Computed values

DFT (r2SCAN) gives Se on the Cl site in BiSrO2Cl (Cmcm) (doped with 16.7% selenium) a unit cell dimension a of 5.723 angstrom, a cell parameter along the b axis of 12.56 angstrom, a c lattice constant of 5.622 angstrom, a doped-site bond distance d_avg, averaged over the 16 nearest neighbours of 3.596 angstrom and an atomic volume change ΔΩ/Ω_0 of 0.799 %. DFT (LDA) predicts that Ti on the Hf site (site 2 of 2) in Zr5Hf3N8 (P-6m2) (doped with 16.7% titanium) has a unit cell dimension a of 3.118 angstrom, a c lattice constant of 21.50 angstrom, a doped-site bond distance d_avg, averaged over the 6 nearest neighbours of 2.182 angstrom and an atomic volume change ΔΩ/Ω_0 of -1.035 %. DFT (PBEsol) gives Ga4InP3As2 (Cm) a unit cell dimension a of 13.16 angstrom, a cell parameter along the b axis of 3.957 angstrom, a c lattice constant of 9.724 angstrom, a calculated density of 4.793 g/cm³, a mean nearest-neighbour distance of 2.398 angstrom and an angle β between the conventional lattice vectors a and c of 119.4 deg. DFT (PBE) predicts that HfTiO4 (Pmma) has a unit cell dimension a of 6.133 angstrom, a cell parameter along the b axis of 6.166 angstrom and a c lattice constant of 8.704 angstrom. DFT (PBEsol) predicts that CoFeTe2 (Imm2) has a unit cell dimension a of 3.933 angstrom, a cell parameter along the b axis of 10.20 angstrom, a c lattice constant of 6.818 angstrom, a calculated density of 8.980 g/cm³, a mean nearest-neighbour distance of 2.527 angstrom and a shortest interatomic contact of 2.384 angstrom. DFT (PBEsol) predicts that GaInPSb (R3m) has a unit cell dimension a of 4.214 angstrom, a c lattice constant of 21.12 angstrom, a calculated density of 5.174 g/cm³, a mean nearest-neighbour distance of 2.552 angstrom and a shortest interatomic contact of 2.512 angstrom. r2SCAN+D3(BJ) predicts that Nb2WMoS8 (Pmm2) has a unit cell dimension a of 3.256 angstrom, a cell parameter along the b axis of 12.17 angstrom and a c lattice constant of 5.651 angstrom. DFT (r2SCAN) gives Sn on the As site (next to 4 In) in GaIn4As5 (Imm2) (doped with 10% tin) a unit cell dimension a of 4.221 angstrom, a cell parameter along the b axis of 21.57 angstrom, a c lattice constant of 6.121 angstrom, a doped-site bond distance d_avg, averaged over the 4 nearest neighbours of 2.772 angstrom and an atomic volume change ΔΩ/Ω_0 of 2.128 %. In experiments on CdMg (Pmma), a = 5.005, b = 3.227, c = 5.277 Å (diffraction, on the paper's own axes). DFT (PBE) predicts that CdMg (Pmma) has a unit cell dimension a of 5.037 angstrom, a cell parameter along the b axis of 3.300 angstrom, a c lattice constant of 5.212 angstrom, a calculated density of 5.241 g/cm³, a mean nearest-neighbour distance of 3.076 angstrom and a shortest interatomic contact of 3.076 angstrom. DFT (PBEsol) predicts that Zn3Hg2S5 (R3m) has a unit cell dimension a of 3.906 angstrom, a c lattice constant of 48.84 angstrom, a calculated density of 5.848 g/cm³, a mean nearest-neighbour distance of 2.372 angstrom and a shortest interatomic contact of 2.309 angstrom. PBE+D3(BJ) gives Bi on the Sn site in PtSnHfSe6 (P3m1) (1 out of 4) a unit cell dimension a of 3.790 angstrom, a c lattice constant of 16.93 angstrom, a doped-site bond distance d_avg, averaged over the 6 nearest neighbours of 2.837 angstrom and an atomic volume change ΔΩ/Ω_0 of 0.571 %. DFT (PBE) gives Al on the Si site in GeSiO4 (I-4) (+2.25% biaxial strain in the (001) plane, 1/4 doping) a unit cell dimension a of 5.161 angstrom, a c lattice constant of 7.620 angstrom, a doped-site bond distance d_avg, averaged over the 4 nearest neighbours of 1.751 angstrom and an atomic volume change ΔΩ/Ω_0 of 3.038 %. DFT (PBE) predicts that Mg3O2Se (P-3m1) has a unit cell dimension a of 3.306 angstrom and a c lattice constant of 8.271 angstrom. DFT (PBEsol) predicts that Ga substituting for Si (next to 4 Ge) in SnGe7Si2 (R3m) (16.7% Ga) has a unit cell dimension a of 4.028 angstrom, a c lattice constant of 49.86 angstrom, a doped-site bond distance d_avg, averaged over the 4 nearest neighbours of 2.448 angstrom and an atomic volume change ΔΩ/Ω_0 of 0.211 %. DFT (PBEsol) gives Bi on the Ge site (site 3 of 4) in SnSi3Ge4 (P3m1) (1 out of 16) a unit cell dimension a of 4.055 angstrom, a c lattice constant of 13.29 angstrom, a doped-site bond distance d_avg, averaged over the 4 nearest neighbours of 2.690 angstrom and an atomic volume change ΔΩ/Ω_0 of 2.316 %. PBE+D3(BJ) predicts that Mo2SSe2Te (P3m1) has a unit cell dimension a of 3.293 angstrom and a c lattice constant of 12.80 angstrom. DFT (r2SCAN) predicts that Au on the Zn site in ZnGaAlO4 (Imma) (1 out of 4) has a unit cell dimension a of 5.776 angstrom, a cell parameter along the b axis of 5.894 angstrom, a c lattice constant of 8.372 angstrom, a doped-site bond distance d_avg, averaged over the 4 nearest neighbours of 2.125 angstrom and an atomic volume change ΔΩ/Ω_0 of 3.160 %. DFT (PBEsol) gives Te on the P site in murashkoite (FeP) (+4.5% biaxial strain in the (001) plane, 1/16 doping) a unit cell dimension a of 5.328 angstrom, a cell parameter along the b axis of 3.140 angstrom, a c lattice constant of 5.617 angstrom, a doped-site bond distance d_avg, averaged over the 6 nearest neighbours of 2.460 angstrom and an atomic volume change ΔΩ/Ω_0 of 1.289 %. DFT (PBEsol) gives In on the Ga site in A15 GaNb3 (Pm-3n) (1 out of 8) a unit cell dimension a of 5.135 angstrom, a doped-site bond distance d_avg, averaged over the 12 nearest neighbours of 2.934 angstrom and an atomic volume change ΔΩ/Ω_0 of 1.127 %. DFT (LDA) predicts that PdNi (R-3m) has a unit cell dimension a of 2.631 angstrom, a c lattice constant of 12.37 angstrom, a calculated density of 11.09 g/cm³, a mean nearest-neighbour distance of 2.561 angstrom and a shortest interatomic contact of 2.561 angstrom. DFT (r2SCAN) predicts that Pb on the Bi site (site 3 of 4) in a sheet of SnGeBi4Se8 (doped with 25% lead) has a unit cell dimension a of 4.084 angstrom, a cell parameter along the b axis of 7.128 angstrom, a geometric thickness (center to center of the outermost atoms) of 10.78 angstrom, a doped-site bond distance d_avg, averaged over the 6 nearest neighbours of 3.091 angstrom and a relative variation of the area per atom of -0.255 %. In experiments on FeCo (phase not stated), the density is 8031 kg/m³. DFT (PBE) gives FeCo (Cmmm) a unit cell dimension a of 2.832 angstrom, a cell parameter along the b axis of 4.042 angstrom, a c lattice constant of 4.002 angstrom, a calculated density of 8.321 g/cm³, a mean nearest-neighbour distance of 2.451 angstrom and a shortest interatomic contact of 2.451 angstrom. DFT (PBE) gives Nb2Zr4HfN7 (C2/m) a unit cell dimension a of 10.61 angstrom, a cell parameter along the b axis of 3.204 angstrom, a c lattice constant of 9.663 angstrom, a calculated density of 8.403 g/cm³, a mean nearest-neighbour distance of 2.243 angstrom and an angle β between the conventional lattice vectors a and c of 95.40 deg. DFT (PBEsol) gives InNi6Fe (P4/mmm) a unit cell dimension a of 3.599 angstrom and a c lattice constant of 7.115 angstrom. DFT (PBEsol) gives Si on the Ge site in Ni2Ge (P63/mmc) (1 out of 12) a unit cell dimension a of 3.966 angstrom, a c lattice constant of 5.006 angstrom, a doped-site bond distance d_avg, averaged over the 11 nearest neighbours of 2.470 angstrom and an atomic volume change ΔΩ/Ω_0 of -0.561 %. DFT (PBE) predicts that Ga on the As site in Cu4SbAs (P4mm) (1 out of 4) has a unit cell dimension a of 3.921 angstrom, a c lattice constant of 6.081 angstrom, a doped-site bond distance d_avg, averaged over the 9 nearest neighbours of 2.678 angstrom and an atomic volume change ΔΩ/Ω_0 of -0.309 %. PBE+D3(BJ) predicts that Br on the S site (next to 3 V) in VWS4 (P-6m2) (doped with 6.25% bromine) has a unit cell dimension a of 3.151 angstrom, a c lattice constant of 12.00 angstrom, a doped-site bond distance d_avg, averaged over the 3 nearest neighbours of 2.539 angstrom and an atomic volume change ΔΩ/Ω_0 of 1.419 %. rev-vdW-DF2 predicts that ZrHf2S3Se3 (P3m1) has a unit cell dimension a of 3.690 angstrom and a c lattice constant of 17.97 angstrom. DFT (PBE) gives Bi substituting for Ti in ZrTiS4 (Pmmn) (1 in 4) a unit cell dimension a of 3.632 angstrom, a cell parameter along the b axis of 4.988 angstrom and a doped-site bond distance d_avg, averaged over the 6 nearest neighbours of 2.743 angstrom. DFT (r2SCAN) gives Al substituting for Si in WSiC2 (R3m) (1 in 7) a unit cell dimension a of 3.135 angstrom, a c lattice constant of 16.57 angstrom, a doped-site bond distance d_avg, averaged over the 4 nearest neighbours of 2.032 angstrom and an atomic volume change ΔΩ/Ω_0 of 1.193 %. In the lab, MnO2 (Pnma) shows a = 4.5, c = 9.3 Å (ramsdellite, approximate, rounded value, on the paper's own axes) and a density of 4.83 g/cm³ (ramsdellite, measured specific gravity). DFT (PBEsol) gives ramsdellite MnO2 (remark: not the ground state) a unit cell dimension a of 8.954 angstrom, a cell parameter along the b axis of 2.840 angstrom, a c lattice constant of 4.643 angstrom, a calculated density of 4.890 g/cm³, a mean nearest-neighbour distance of 1.881 angstrom and a shortest interatomic contact of 1.876 angstrom. DFT (PBE) gives Be substituting for Li in Li2CdMn3O8 (R-3m) (1 in 4) a unit cell dimension a of 5.718 angstrom, a c lattice constant of 16.59 angstrom, a doped-site bond distance d_avg, averaged over the 3 nearest neighbours of 1.618 angstrom and an atomic volume change ΔΩ/Ω_0 of -2.503 %.